First-principles data

crystal & symmetry & case & method & remark & result & measured \\
\hline
MnAl (manganese aluminum) & Pm-3m & - & GGA-PBE & - & net magnetic moment μ 0.92 μB per atom & - \\
TiHf2TaSi4 & Pmmm & - & MACE-MPA-0 (machine-learned potential) & - & bulk modulus K 131 GPa & - \\
InCl (indium monochloride) & Cmcm & - & r²SCAN & - & volume 29.4 Å^3/atom & InCl (P213): volume 29.56 Å³/atom (diffraction) \\
As2Se3 & C2/m & +1.5% biaxial strain in the (100) plane & PBE+D3(BJ) & - & unit cell dimension a 13.14 Å; b lattice parameter 3.805 Å; c lattice constant 9.417 Å; density 5.495 g/cm3; mean nearest-neighbour distance 2.538 Å; min. Se–1NN distance 2.460 Å & As2Se3 (C2/m): a = 13.37, b = 3.73, c = 9.31 Å (powder, diffraction, on the paper's own axes); unstrained As2Se3 (amorphous, glass): density 4.69 g/cm³ \\
Al2CS & R3m & uniaxial strain ε = -1% along [11-20] & PET-OMAD-S (machine-learned potential) & - & volume 15.2 Å^3/atom & - \\
Bi2FeAlO6 & Pmm2 & +2% equibiaxial strain in (001), other strain components zero & r2SCAN+rVV10 & not the ground state & maximum local spin moment 4.054 Bohr magnetons & - \\
Al4P2AsSb & P-42m & - & SevenNet-0 (machine-learned potential) & - & G_VRH 31.22 GPa; VRH Young's modulus 82.23 GPa; elastic constant C11 103.1 GPa; elastic constant C12 58.94 GPa; elastic constant C13 60.24 GPa; elastic constant C33 108.5 GPa & - \\
Na6Te5O & P31m & - & MACE-MPA-0 (machine-learned potential) & without LO-TO splitting & highest Γ-point phonon frequency 487 1/cm & - \\
Mn2PtNi9 & P4/mmm & - & SCAN & - & volume 11.2 Å^3/atom & - \\
γ-TiCu & - & - & GGA-PBEsol & - & resistivity–mean free path product in the basal plane 9.466 10⁻¹⁶ Ω m²; ρ × λ parallel to the c axis 13.75 10⁻¹⁶ Ω m² & - \\
Nb2CN & R-3m & - & LDA & - & volume 10.6 Å^3/atom & - \\
Li4ZrTiSi2O10 & P4mm & -2.4% biaxial strain in the (001) plane & LAK & - & m_e* 2.30 m_e & - \\
K2WCl6 (dipotassium hexachlorotungstate) & Fm-3m & - & PET-OMAD-S (machine-learned potential) & - & polycrystalline longitudinal elastic wave velocity v_l 2.834 km s⁻¹; v_t (polycrystal) 1.578 km s⁻¹; θ_D^el 178.5 K & - \\
LiBO2 & P21/c & -1% biaxial strain in the (001) plane & r²SCAN & - & m_e* 0.63 m_e & - \\
SiO2 (silicon dioxide) & C2 & under 5 GPa pressure & PET-OMat-S+D3(BJ) (machine-learned potential) & - & volume 15.3 Å^3/atom & SiO2 (P3121) at ambient pressure: volume 12.58 Å³/atom (diffraction) \\
PbVO3 & P4mm & +1.6% biaxial strain in the (110) plane & r²SCAN & - & unit cell dimension a 3.806 Å; c lattice constant 4.844 Å; density 7.244 g/cm3; mean nearest-neighbour distance 1.941 Å; min. Pb–1NN distance 2.403 Å; maximum first-shell bond length around lead 2.403 Å & unstrained PbVO3 (P4mm): a = 3.8, c = 4.67 Å (293 K, diffraction) \\